Calculated properties

At the HISS+SOC level, a neutral tellurium vacancy defect (Vac_{Te}) (site 5 of 7) in rhombohedral Zn6CdTe7 [R3m] (42-atom host supercell) shows a calculated widest gap near the Fermi level of 1.820 eV and a calculated gap between filled and empty levels of 1.820 eV.
At the hybrid DFT (HSE06) level, a neutral Sb vacancy (site 2 of 2) in CsNaMg2Sb2 [P4mm] (24-atom cell) shows a calculated widest gap near the Fermi level of 0.652 eV and a calculated gap between filled and empty levels of 0.000 eV.
At the r²SCAN+D3(BJ) level, monoclinic LiSeAsS [Pm] shows a calculated widest gap near the Fermi level of 0.385 eV and a calculated gap between filled and empty levels of 0.385 eV.
At the DFT (PBEsol) level, monoclinic MnKF2Cl2 [C2/m] (remark: not the ground state) shows a calculated widest gap near the Fermi level of 0.979 eV and a calculated gap between filled and empty levels of 0.979 eV.
At the vdW-DF-C09 level, antimony at the zinc position (Sb_{Zn}) in tetragonal ZnRb3H5 [I4/mcm] (1 out of 4) shows a calculated widest gap near the Fermi level of 1.098 eV and a calculated gap between filled and empty levels of 0.423 eV.
According to GW (G₀W₀@PBEsol), S substituting for O in AgNCO [P21/m] (1 in 8) has a calculated widest gap near the Fermi level of 2.880 eV and a calculated gap between filled and empty levels of 2.880 eV.
At the DD-r²SCANH level, neutral interstitial lithium (Li_{i}) in monoclinic MnLi2F5 [C2/c] (32-atom host supercell) shows a calculated widest gap near the Fermi level of 5.600 eV, a calculated gap between filled and empty levels of 5.600 eV, a net spin moment of the cell of 1 μB and a largest spin moment on one atom of 4.674 μB.
At the DFT (r2SCAN) level, silicon at the germanium position (Si_{Ge}) in tetragonal SnBe2GeAs4 [I-4] (1 out of 4) shows a calculated widest gap near the Fermi level of 0.990 eV and a calculated gap between filled and empty levels of 0.990 eV.
According to r²SCAN50, strontium at the barium position (Sr_{Ba}) in trigonal Ba2H3I [P-3m1] (doped with 25% strontium) has a calculated widest gap near the Fermi level of 5.502 eV and a calculated gap between filled and empty levels of 5.502 eV.
At the hybrid DFT (HSE06) level, 3R delafossite CuYO2 shows a calculated widest gap near the Fermi level of 3.932 eV and a calculated gap between filled and empty levels of 3.932 eV. In the lab, CuYO2 (phase not stated) shows an optical gap of 3.5 eV.
At the hybrid DFT (HSE06) level, a neutral tellurium vacancy defect (Vac_{Te}) (site 3 of 3) in orthorhombic Pb6SeTe5 [Pmmm] (24-atom host supercell) shows a calculated widest gap near the Fermi level of 0.546 eV and a calculated gap between filled and empty levels of 0.546 eV.
At the hybrid DFT (HSE06) level, KAgRuF6 [P312] (remark: doubtful: the cell's symmetry or starting geometry may have kept it from a lower structure) shows a calculated widest gap near the Fermi level of 2.365 eV, a calculated gap between filled and empty levels of 2.365 eV and a largest spin moment on one atom of 1.401 μB.
According to hybrid DFT (HSE06), lead at the gallium position (Pb_{Ga}) in orthorhombic Ga4SrBaO8 [Imm2] (1 out of 8) has a calculated widest gap near the Fermi level of 1.786 eV, a calculated gap between filled and empty levels of 1.292 eV, a net spin moment of the cell of 1 μB and a largest spin moment on one atom of 0.218 μB.
At the DFT (r2SCAN) level, a neutral hafnium vacancy defect (Vac_{Hf}) (site 2 of 2) in a sheet of TiHf3Se8 (36-atom host supercell) shows a calculated widest gap near the Fermi level of 0.365 eV and a calculated gap between filled and empty levels of 0.000 eV.
According to HSE06@PBE, β-Si3N4 [P63/m] has a calculated widest gap near the Fermi level of 5.807 eV and a calculated gap between filled and empty levels of 5.807 eV. Experiment gives Si3N4 (amorphous) a band gap of 5.0 eV (298 K).
At the BEEF-vdW level, Sb substituting for S (next to 2 Be) in BeHgZnS3 [Imm2] (1 in 15) shows a calculated widest gap near the Fermi level of 0.650 eV and a calculated gap between filled and empty levels of 0.144 eV.
At the DFT (PBEsol) level, rhombohedral Ga3InP3As [R3m] shows a calculated widest gap near the Fermi level of 0.307 eV and a calculated gap between filled and empty levels of 0.307 eV.
According to rVV10, a neutral hydrogen vacancy defect (Vac_{H}) (site 1 of 2) in orthorhombic ZnP2O4H4 [Pmma] (44-atom host supercell) (remark: doubtful) has a calculated widest gap near the Fermi level of 1.673 eV.
According to r²SCAN+D4, a neutral Cd vacancy (site 1 of 2) in MgCd3Te4 [I-42m] (40-atom cell) has a calculated widest gap near the Fermi level of 1.672 eV and a calculated gap between filled and empty levels of 0.000 eV.
According to GW (G₀W₀@r²SCAN), a neutral silicon antisite on the nitrogen site (Si_{N}) (next to 2 Si) in tetragonal SnGeSi4N8 [I-4] (28-atom host supercell) has a calculated widest gap near the Fermi level of 1.417 eV and a calculated gap between filled and empty levels of 1.339 eV.
According to PBE0, a neutral barium vacancy defect (Vac_{Ba}) in monoclinic CoBa2Si2O7 (24-atom host supercell) has a calculated widest gap near the Fermi level of 3.617 eV, a calculated gap between filled and empty levels of 3.617 eV, a net spin moment of the cell of 8 μB and a largest spin moment on one atom of 3.082 μB.
At the hybrid DFT (HSE06) level, BaSc2HfO6 [Pmc21] shows a calculated widest gap near the Fermi level of 5.239 eV and a calculated gap between filled and empty levels of 5.239 eV.
At the r²SCAN+D3(BJ) level, In substituting for Ga (site 2 of 3) in Cu4Ga3AlO8 [P2/m] (1 in 6) shows a calculated widest gap near the Fermi level of 1.469 eV and a calculated gap between filled and empty levels of 1.469 eV.
At the DFT (LDA) level, monoclinic GaTiF5 [C2/c] shows a calculated widest gap near the Fermi level of 1.689 eV and a calculated gap between filled and empty levels of 1.689 eV.
At the TASK level, cadmium at the indium position (Cd_{In}) (site 3 of 5) in triclinic Al2In5P7 [P1] (1 out of 10) shows a calculated widest gap near the Fermi level of 2.331 eV and a calculated gap between filled and empty levels of 0.000 eV.
At the GW (G₀W₀@r²SCAN) level, oxygen at the chlorine position (O_{Cl}) in PbFCl-type CaFCl (biaxial ε∥ = +1.2% on (001), doping level 1/8) (remark: doubtful) shows a calculated widest gap near the Fermi level of 5.226 eV.
According to SOGGA, P substituting for Se (site 2 of 3) in La3MnGaSe7 [P63] (1 in 28) (remark: not the ground state) has a calculated widest gap near the Fermi level of 0.318 eV and a calculated gap between filled and empty levels of 0.000 eV.
According to DFT (r2SCAN), trigonal CdGeTeO6 [P312] has a calculated widest gap near the Fermi level of 2.705 eV and a calculated gap between filled and empty levels of 2.705 eV.
At the hybrid DFT (HSE06) level, a neutral calcium vacancy defect (Va_{Ca}) (site 1 of 3) in monoclinic VCa5O6 [C2/m] (36-atom host supercell) (remark: not the ground state; doubtful) shows a calculated widest gap near the Fermi level of 1.403 eV.
According to hybrid DFT (HSE06), chlorine at the oxygen position (Cl_{O}) (next to 2 B) in orthorhombic YBO2Se [Cmc21] (1 out of 12) has a calculated widest gap near the Fermi level of 2.833 eV and a calculated gap between filled and empty levels of 0.000 eV. As measured, undoped YBO2Se (Cmc21) has a band gap of 3.45 eV (optical).
According to DSH, a neutral oxygen vacancy defect (Vac_{O}) in rhombohedral CoTlB2O6 [R-3] (30-atom host supercell) (remark: doubtful) has a calculated widest gap near the Fermi level of 2.632 eV.
At the optB88-vdW level, H3Sn2PCO3Cl2 [P-1] shows a calculated widest gap near the Fermi level of 3.347 eV and a calculated gap between filled and empty levels of 3.347 eV.